PtGeNi2Si4 [P2/m]; DFT-PBE; D_calc 6.979 g/cm³; average nearest-neighbor distance 2.356 Å; a-axis length 4.965 Å; unit cell dimension b 3.638 Å; lattice parameter c 6.555 Å; cell angle beta (conventional cell) 91.75 degrees
TiTaMoSi6 [No. 3]; DFT-r2SCAN; D_calc 6.543 g/cm³; average nearest-neighbor distance 2.533 Å; a-axis length 4.702 Å; unit cell dimension b 6.501 Å; lattice parameter c 4.717 Å; cell angle beta (conventional cell) 119.7 degrees
ordered MgS0.5Se0.5 [No. 216]; DFT-r2SCAN; D_calc 2.724 g/cm³; average nearest-neighbor distance 2.486 Å; a-axis length 11.59 Å
WO3 [No. 221]; DFT-PBE; D_calc 6.899 g/cm³; average nearest-neighbor distance 1.911 Å; a-axis length 3.821 Å; shortest interatomic distance involving W 1.911 Å; vs measured: a = 3.772 Å (powder); WO3 (α): density = 7.29 g/cm³ (theoretical (fully dense) density)
PtCo2Ni [No. 156]; DFT-PBEsol; D_calc 12.99 g/cm³; average nearest-neighbor distance 2.457 Å; a-axis length 2.595 Å; lattice parameter c 8.141 Å; mean distance d_avg of the 12 nearest atoms from the Pt site 2.619 Å
SrHfP6 [No. 8]; DFT-PBE; D_calc 4.645 g/cm³; average nearest-neighbor distance 2.353 Å; a-axis length 9.147 Å; unit cell dimension b 7.574 Å; lattice parameter c 4.950 Å; cell angle beta (conventional cell) 109.6 degrees
NbWO4 [No. 187]; PBE+D3(BJ); D_calc 7.941 g/cm³; average nearest-neighbor distance 2.061 Å; a-axis length 2.895 Å; lattice parameter c 9.817 Å; mean distance d_avg of the 3 nearest atoms from the O site 2.061 Å
CaHgPbSe3 [P-6]; DFT-PBE; D_calc 5.171 g/cm³; average nearest-neighbor distance 2.893 Å; a-axis length 7.494 Å; lattice parameter c 4.521 Å; mean distance d_avg of the 3 nearest atoms from the Pb site 2.653 Å
TaW [No. 65]; DFT-PBE; D_calc 17.79 g/cm³; average nearest-neighbor distance 2.789 Å; a-axis length 3.240 Å; unit cell dimension b 4.628 Å; lattice parameter c 4.541 Å; mean distance d_avg of the 8 nearest atoms from the Ta site 2.807 Å
Hf2TiN3 [No. 139]; DFT-PBEsol; D_calc 11.43 g/cm³; average nearest-neighbor distance 2.168 Å; a-axis length 3.127 Å; lattice parameter c 13.28 Å; mean distance d_avg of the 6 nearest atoms from the Ti site 2.211 Å
PbFe2SnO6 [No. 123]; DFT (LDA); D_calc 8.485 g/cm³; average nearest-neighbor distance 2.013 Å; a-axis length 3.745 Å; lattice parameter c 7.445 Å; mean distance d_avg of the 6 nearest atoms from the Fe site 1.871 Å
ordered Sn0.125Si0.875 [No. 215]; DFT-PBE; D_calc 2.960 g/cm³; average nearest-neighbor distance 2.413 Å; a-axis length 5.613 Å; mean distance d_avg of the 4 nearest atoms from the Sn site 2.548 Å
AlNb2 [No. 194]; DFT-PBEsol; D_calc 7.007 g/cm³; average nearest-neighbor distance 2.688 Å; a-axis length 4.635 Å; lattice parameter c 5.422 Å; mean distance d_avg of the 11 nearest atoms from the Al site 2.859 Å; vs measured: AlNb2 (P42/mnm): density = 6.87 g/cm³
Hf2GeSiO8 [No. 115]; DFT-PBEsol; D_calc 3.373 g/cm³; average nearest-neighbor distance 1.721 Å; a-axis length 5.880 Å; lattice parameter c 8.338 Å; mean distance d_avg of the 4 nearest atoms from the Hf site 1.922 Å
AgAlSTe [R3m]; DFT-PBEsol; D_calc 6.043 g/cm³; average nearest-neighbor distance 2.638 Å; a-axis length 3.748 Å; lattice parameter c 19.95 Å; mean distance d_avg of the 6 nearest atoms from the Al site 2.637 Å
TiSiC2 [No. 160]; DFT-PBE; D_calc 3.505 g/cm³; average nearest-neighbor distance 1.939 Å; a-axis length 3.192 Å; lattice parameter c 16.11 Å; mean distance d_avg of the 4 nearest atoms from the Ti site 2.026 Å